1. TeO2 in Pbcn: r2SCAN meta-GGA mean atomic volume 17.8 A^3/atom; vs experiment: TeO2 (P41212): volume 14.70 Å³/atom (diffraction)